NiPt (R-3m, #166) by PBE → energy of formation 0.0 eV per atom [experiment: NiPt (P4/mmm): formation enthalpy -19 kJ/mol (298 K, calorimetry)]
Cu2V3S6Te (P-62m, #189) by PBEsol → energy of formation -0.8 eV per atom
distrontium rhodate (Sr2RhO4) (I4/mmm, #139) by PBE → energy of formation -2.0 eV per atom
BaCaTi2O6 (P4/mmm) by vdW-DF-cx (remark: doubtful: it includes the strain energy of another functional's geometry) → energy of formation -3.4 eV per atom
Na2AgMnF6 (Fm-3m, #225) by PBEsol → energy of formation -2.2 eV per atom
vacancy-ordered double perovskite rubidium hexachlorostannate(IV) by PBEsol+D3(BJ) → energy of formation -1.7 eV per atom [experiment: formation enthalpy -1529 kJ/mol, or -1.761 eV/atom (powder, 298 K, solution calorimetry)]
diarsenic trioxide (As2O3), nanosheet by vdW-DF2 (remark: doubtful: it includes the strain energy of another functional's geometry) → energy of formation -1.0 eV per atom
RbKNb2O6 (P4/mmm) by r2SCAN → energy of formation -2.7 eV per atom
ordered Zr0.75Ti0.25N (Pm-3m, #221) by PBEsol → energy of formation -1.9 eV per atom
NaAg2 (Fd-3m, #227) by LDA (remark: doubtful: it includes the strain energy of another functional's geometry) → energy of formation 0.0 eV per atom
tetragonal lead titanium oxide by r2SCAN (remark: doubtful: it relaxed to a cell whose proportions differ from the given one's by over 8%) → energy of formation -2.6 eV per atom [experiment: formation enthalpy -2.485 eV/atom (distorted CaTiO3 type, 298 K)]
GeSc2Te4 (I-4m2, #119) by LDA → energy of formation -0.9 eV per atom